Calculated properties

Task: estimate the PET-OMat-S (machine-learned potential) result for CuAu-type In$_{0.5}$Ga$_{0.5}$P (+1.5% [110] uniaxial strain).
Answer: strain-induced change in total energy 1.173 meV/atom and σ (uniaxial, tension positive) 1.059 GPa

Task: estimate the rev-vdW-DF2 result for HfNb$_{2}$N$_{3}$ in P2/m, No. 10.
Answer: electronic density of states near the Fermi level (within about 0.4 eV) 0.410 states/eV per atom

Task: estimate the LDA result for ordered Mg$_{0.5}$Zn$_{0.5}$Se in P3m1, No. 156.
Answer: hole eff. mass (directional harmonic avg.) 0.318 m_e

Q: What does MACE-MPA-0 (machine-learned potential) give for SnZrO3 in Pm-3m?
A: The bulk modulus B is 159 GPa.

Q: What does PBE0@PBE give for calcium dichloride in Fm$\bar{3}$m, No. 225?
A: The theoretical bandgap energy is 7.18 eV.
Experiment gives CaCl2 (Pnnm) a band gap of 10.5 eV (single crystal, XPS and quantum yield).

Task: estimate the PET-OMat-S (machine-learned potential) result for titanium disilicide in Immm, No. 71.
Answer: volume per atom 14.2 Å3/atom
When TiSi2 (Fddd) is measured, the volume is 14.14 Å³/atom (diffraction).

Task: estimate the PBE0@PBE result for InAlSe2 in Cm (-2% uniaxial strain along [100]).
Answer: theoretical bandgap energy 2.53 eV

Task: estimate the PBEsol result for ordered Mg$_{0.4}$Zn$_{0.6}$O in I$\bar{4}$m2, No. 119 (+0.75% [001] uniaxial strain).
Answer: unit-cell parameter a 3.227 angstrom, cell length c 22.82 angstrom, ρ$_{calc}$ 4.540 g cm⁻³, mean distance to the closest neighbouring atom 1.973 angstrom, shortest bond length from Zn to its first coordination sphere 1.976 angstrom and maximum first-shell bond length around zinc 1.980 angstrom

Q: What does r2SCAN give for ZrRuSi in P$\bar{6}$2m, No. 189 (biaxially strained by +3% in the (11$\bar{2}$0) plane)?
A: The unit-cell parameter a is 6.795 angstrom, the cell length c is 3.808 angstrom, the ρ$_{calc}$ is 7.408 g cm⁻³, the mean distance to the closest neighbouring atom is 2.597 angstrom, the shortest bond length from Zr to its first coordination sphere is 2.761 angstrom and the maximum first-shell bond length around zirconium is 3.148 angstrom.
In experiments on unstrained ZrRuSi (P-62m), a = 6.684, c = 3.672 Å (diffraction).

Task: estimate the PBEsol result for ordered GaTe$_{0.5}$S$_{0.5}$ in R$\bar{3}$m, No. 166.
Answer: lowest q = 0 optical phonon frequency ν$_{opt}$ (minus sign if imaginary) 86.00 1/cm

Task: estimate the PBE result for Ni5HoAs3 in No. 63.
Answer: volume per atom 14.6 Å3/atom

Q: What does r2SCAN+rVV10 give for rock-salt cadmium monosulfide in Fm$\bar{3}$m, No. 225?
A: The heat of formation is -0.77 eV per atom.
Experiment gives CdS (P63mc) a formation enthalpy of -161.9 kJ/mol (single crystal, 298 K).

Task: estimate the PBE result for Ga$_{3}$V$_{3}$N$_{8}$ in P$\bar{6}$, No. 174.
Answer: ρ$_{calc}$ 4.245 g cm⁻³, mean distance to the closest neighbouring atom 1.803 angstrom, unit-cell parameter a 8.221 angstrom, cell length c 3.169 angstrom and mean distance between the gallium site and the 4 closest atoms 1.942 angstrom

Q: What does r2SCAN+rVV10 give for NaGe$_{5}$ in P$\bar{4}$2$_{1}$m, No. 113 (+2% strain along the [110] axis, no transverse cell relaxation)?
A: The theoretical bandgap energy is 0.00 eV.

Q: What does PW91 give for Sb$_{2}$RuAlO$_{6}$ in C2/m, No. 12?
A: The heat of formation is -1.34 eV per atom.

Q: What does PBE give for NaAg$_{2}$ in Fd$\bar{3}$m, No. 227?
A: The volume per atom is 21.8 Å3/atom.
As measured, it has a volume of 20.72 Å³/atom (diffraction).

Task: estimate the LDA result for a sheet of LaTe2I2 (on the lattice of HfTe2I2).
Answer: theoretical direct band gap 0.474 eV

Task: estimate the PBE result for Mg4SSeTe2 in P3m1.
Answer: lowest q = 0 optical phonon frequency ν$_{opt}$ (minus sign if imaginary) 31.67 1/cm, direction-averaged optical dielectric constant 5.040 and zero-frequency electronic refractive index (directional average) 2.245

Q: What does optB88-vdW give for ScGaGeSiO7 in P1 (-3% biaxial strain in the (001) plane, other dimensions held)?
A: The average electron effective mass is 0.51 m_e.

Q: What does HSE06@PBE give for GaAl$_{2}$P$_{2}$As in Imm2, No. 44?
A: The theoretical bandgap energy is 2.14 eV.

Q: What does LDA give for a free-standing 2D crystal of stannous selenide (biaxial strain ε$_{∥}$ = +0.75%)?
A: The lowest q = 0 optical phonon frequency ν$_{opt}$ (minus sign if imaginary) is 41.20 1/cm.

Q: What does PET-MAD-S 1.6 (machine-learned potential) give for AlZn in P4/mmm, No. 123?
A: The heat of formation is 0.11 eV per atom.

Q: What does r2SCAN give for silicon(IV) oxide in P6$_{3}$22, No. 182 (biaxially strained by +1.5% in the (11$\bar{2}$0) plane)?
A: The theoretical bandgap energy is 6.12 eV.
Experimentally, unstrained SiO2 (phase not stated) has a band gap of 9.0 eV (indirect).

Task: estimate the MACE-MPA-0 (machine-learned potential) result for PdPt$_{3}$ in R$\bar{3}$m, No. 166 (remark: without LO-TO splitting).
Answer: highest Γ-point phonon frequency 195 1/cm